Calculated properties

TiSnSe4 in P2/m by PBEsol (remark: doubtful: it includes the strain energy of another functional's geometry) → formation energy per atom -0.72 eV per atom
InGa2P3 in Imm2, external pressure of 8 GPa by HSE06@PBE → calculated band gap E_g 2.02 eV
In2GaAs3 in Imm2, (001)-plane biaxial strain: +1% by SevenNet-l3i5 (machine-learned potential) → volume 27.9 Å3/atom
TaVMoO8 in Cm, (100)-plane biaxial strain: -4.5% by PET-OMat-S (machine-learned potential) → volume 13.0 Å3/atom
GePb5C5Sn in Cm, (001)-plane biaxial strain: +1% by PET-OMAD-S (machine-learned potential) → strain energy 2.090 meV/atom, mean in-plane stress (negative in compression) 1.682 GPa
nickel monosilicide (NiSi) in Pmmn, -0.75% uniaxial deformation along [100] by r2SCAN → lattice parameter along the a axis 2.927 Å, unit-cell parameter b 3.298 Å, lattice parameter c 4.675 Å, density ρ 6.387 g cm⁻³, average nearest-neighbour interatomic distance 2.337 Å, d_min(Si–first shell) 2.337 Å; vs measured: NiSi (Pmmn): a = 3.027 Å (powder XRD, on the paper's own axes); unstrained NiSi (Pnma): density = 5.92 g/cm³
La2V3Ge4Si in Ibam by PBE → volume 19.4 Å3/atom
HfZrTi2N4 in Cm by PBE → density of states within about 0.2 eV of the Fermi energy 0.396 states/eV per atom
CdHgZnS3 in Imm2, applied [001]–[100] shear of +6.75% by LDA → m_h* (harmonic average over directions) 0.194 m0, strain energy 10.07 meV/atom, shear stress component 2.138 GPa
β-tin-type indium antimonide, (001)-plane biaxial strain: -0.8% by r2SCAN (remark: doubtful) → strain energy 1.417 meV/atom
perovskite potassium nickel trifluoride, (001)-plane biaxial strain: +1.5% by PBEsol+U (remark: not the ground state) → maximum local spin moment 1.802 μ_B, strain energy 3.508 meV/atom, mean in-plane stress (negative in compression) 2.769 GPa; vs measured: unstrained KNiF3 (perovskite, Pm-3m): ordered moment = 2.2 μB (for Ni)
MoReS4 in P-6m2 by PBE → density of states within about 0.2 eV of the Fermi energy 0.573 states/eV per atom
SiC in I-4m2 by PET-OMat-S (machine-learned potential) → formation energy per atom 0.39 eV per atom; vs measured: SiC (phase not stated): formation enthalpy = -65.3 kJ/mol (298 K, marked uncertain)
L12 Pt3Zn by PBEsol → density of states within about 0.2 eV of the Fermi energy 0.850 states/eV per atom, average Fermi velocity 4.479 10⁵ m/s
tungsten digermanide (WGe2) in I4/mmm by LDA → density of states within about 0.2 eV of the Fermi energy 0.277 states/eV per atom, average Fermi velocity 4.706 10⁵ m/s
W3Ag in P2/m, +1% biaxial strain in the (010) plane by PET-OMAD-S (machine-learned potential) → strain energy 4.188 meV/atom, mean in-plane stress (negative in compression) 4.100 GPa
ZnBi in Pbca, (001)-plane biaxial strain: +1.5% by PET-MAD-S 1.6 (machine-learned potential) → volume 27.3 Å3/atom; vs measured: unstrained ZnBi (P63mc): volume = 33.44 Å³/atom (diffraction)
InAl in R-3m, external pressure of 4 GPa by PBE → density of states within about 0.2 eV of the Fermi energy 0.419 states/eV per atom, average Fermi velocity 13.94 10⁵ m/s
NiPd in P-3m1, -1.5% uniaxial deformation along [1-100] by PET-OMat-S (machine-learned potential) → volume 13.2 Å3/atom
Co2PdPtNi2 in P3m1 by SevenNet-0 (machine-learned potential) → volume 12.7 Å3/atom
ZnCdHg2S2Te2 in P3m1, -1% biaxial strain in the (0001) plane by Stillinger-Weber (force field) → volume 27.5 Å3/atom
LiBiPb2O6 in R3 by vdW-DF-C09 → calculated E_g^dir 0.998 eV
MgSnO3 in R32 by PBE → calculated band gap E_g 2.39 eV; vs measured: MgSnO3 (phase not stated): optical gap = 3.38 eV (film, direct allowed, spray-deposited from 1:1 Mg:Sn solution, annealed at 500 C, Tauc plot)
hcp gold by SCAN → volume 17.5 Å3/atom; vs measured: volume = 17.77 Å³/atom (diffraction)
YNbC2 in R-3m by LDA → volume 12.6 Å3/atom
MoCo2Si in Fm-3m, cell parameters taken from CrCo2Si by WC → density of states within about 0.2 eV of the Fermi energy 1.525 states/eV per atom, average Fermi velocity 1.915 10⁵ m/s, DOS spin polarization near E_F -41.88 %, maximum local spin moment 0.593 μ_B
PtCu2 in Fm-3m by SCAN → volume 15.3 Å3/atom
Sc3TaO7 in Cmmm by MACE-MPA-0+D3(BJ) (machine-learned potential) → lowest optical-branch frequency at the BZ center (negative for an imaginary mode) -261.4 cm-1
tin tetrachloride (SnCl4) in P2/c by PBE+D3(BJ) (remark: doubtful) → volume 27.2 Å3/atom
NbMoO4, sheet, +2.4% biaxial strain in its plane by PBE → density of states within about 0.2 eV of the Fermi energy 0.313 states/eV per atom, strain energy 24.71 meV/atom, average in-plane stress (tensile positive) 6.404 N/m
Cs2BiAsO4 in C2 by PBE+U (remark: doubtful) → m_h* (harmonic average over directions) 3.519 m0
Fe2SeS in Pmc21 by LDA → B_0 176 GPa